Cd2BeS3 [Cmc2_1] was studied in DFT-PBEsol (remark: without LO-TO splitting), where its highest zone-center phonon equals 537 cm-1.
Within DFT-r2SCAN, CaBiAsO6 [P312] (-0.5% biaxial strain in the (11-20) plane) (remark: without LO-TO splitting) is found to have a highest zone-center phonon of 667 cm-1.
Rh2LaB2C [I4/mmm] was studied in DFT-r2SCAN (remark: without LO-TO splitting), where its highest zone-center phonon equals 1210 cm-1.
TiHfSe2Te2 [P-3m1] (+0.5% uniaxial strain parallel to [11-20]) was studied in HSE06+D3(BJ) (remark: without LO-TO splitting), where its highest zone-center phonon equals 308 cm-1.
Within DFT-PBEsol, Ca3SSe2 [Immm] (remark: without LO-TO splitting) is found to have a highest zone-center phonon of 229 cm-1.
Within DFT-PBEsol, GaIn2N3 [P-3m1] (+1% (0001) biaxial strain) (remark: without LO-TO splitting) is found to have a highest zone-center phonon of 544 cm-1.
PtRu [P4/mmm] (lattice fixed to that of FePt) was studied in AM05 (remark: without LO-TO splitting), where its highest zone-center phonon equals 247 cm-1.
Sn2BiNaO6 [R3] was studied in HSE03+SOC (remark: without LO-TO splitting), where its highest zone-center phonon equals 749 cm-1.
Within rVV10, CuAlCOCl4 [P-1] (-1% uniaxial strain along [100]) (remark: without LO-TO splitting) is found to have a highest zone-center phonon of 2079 cm-1.
TiScP2 [R-3m] (at a pressure of 5 GPa) was studied in MACE-MPA-0 (machine-learned potential) (remark: without LO-TO splitting), where its highest zone-center phonon equals 377 cm-1.
Within PET-OMAD-S (machine-learned potential), AuZn5 [P-62m] (at 2.5 GPa) (remark: without LO-TO splitting) is found to have a highest zone-center phonon of 218 cm-1.
Within DFT-PBEsol, Ga3V2Nb [C2/m] (remark: without LO-TO splitting) is found to have a highest zone-center phonon of 274 cm-1.
Within SevenNet-l3i5 (machine-learned potential), perovskite SnCdO3 (remark: without LO-TO splitting) is found to have a highest zone-center phonon of 655 cm-1.
AlNiCuHf [F-43m] was studied in SevenNet-l3i5 (machine-learned potential) (remark: without LO-TO splitting), where its highest zone-center phonon equals 233 cm-1.
Within DFT-HSE06, orthorhombic PtSi [Pnma] (remark: without LO-TO splitting) is found to have a highest zone-center phonon of 415 cm-1.
Within DFT-HSE06, Mg3HgSe3Te [P3m1] (remark: without LO-TO splitting) is found to have a highest zone-center phonon of 293 cm-1.
Within PET-OMat-S (machine-learned potential), Ca2BaBr6 [P-31m] (remark: without LO-TO splitting) is found to have a highest zone-center phonon of 198 cm-1.
AlGa3BP5 [R3m] (uniaxial [11-20] strain of -2.25%, laterally clamped) was studied in DFT-PBEsol (remark: without LO-TO splitting), where its highest zone-center phonon equals 709 cm-1.
Within MACE-MPA-0 (machine-learned potential), AgCo2Y [P4/mmm] (lattice fixed to that of ScCo2Ag) (remark: without LO-TO splitting) is found to have a highest zone-center phonon of 260 cm-1.
Within PET-OMAD-S (machine-learned potential), Ga2In2PSb3 [P3m1] (+1.6% uniaxial strain parallel to [0001]) (remark: without LO-TO splitting) is found to have a highest zone-center phonon of 296 cm-1.
MgYCu4 [F-43m] was studied in DFT-r2SCAN (remark: without LO-TO splitting), where its highest zone-center phonon equals 256 cm-1.
Within DFT-PBEsol, AlGa3As2Sb2 [P3m1] (remark: without LO-TO splitting) is found to have a highest zone-center phonon of 345 cm-1.
Within PET-OMat-S+D3(BJ) (machine-learned potential), SeOF2 [P2_1/m] (at a pressure of 4 GPa) (remark: without LO-TO splitting) is found to have a highest zone-center phonon of 990 cm-1.
chalcopyrite SnCdP2 was studied in MACE-MPA-0 (machine-learned potential) (remark: without LO-TO splitting), where its highest zone-center phonon equals 314 cm-1.
L12 Pd3Ti (+0.75% (111) biaxial strain) was studied in MEAM (force field) (remark: without LO-TO splitting), where its highest zone-center phonon equals 262 cm-1.
Within WC, Cu4AuHf [F-43m] (remark: without LO-TO splitting) is found to have a highest zone-center phonon of 362 cm-1.
SnAlZr4 [I422] was studied in PET-OMat-S (machine-learned potential) (remark: without LO-TO splitting), where its highest zone-center phonon equals 323 cm-1.
MgHgZn2S4 [R3m] was studied in PET-MAD-S 1.6+D3(BJ) (machine-learned potential) (remark: without LO-TO splitting), where its highest zone-center phonon equals 390 cm-1.
Rb2PoI6 [I4/m] was studied in SG4 (remark: without LO-TO splitting), where its highest zone-center phonon equals 140 cm-1.
AuPtPd2 [P4/mmm] was studied in DFT-HSE06 (remark: without LO-TO splitting), where its highest zone-center phonon equals 202 cm-1.
Experimentally, unstrained ZnSe (zinc blende, F-43m) has a highest zone-centre phonon of 205 cm⁻¹ (powder, 300 K, Raman scattering). ZnSe [P3m1] (+2% (0001) biaxial strain) was studied in DFT-r2SCAN (remark: without LO-TO splitting), where its highest zone-center phonon equals 241 cm-1.
Sc2SiGeS6 [R3] (lattice fixed to that of Sc2SiGeSe6) was studied in HSE06+D3(BJ) (remark: without LO-TO splitting), where its highest zone-center phonon equals 509 cm-1.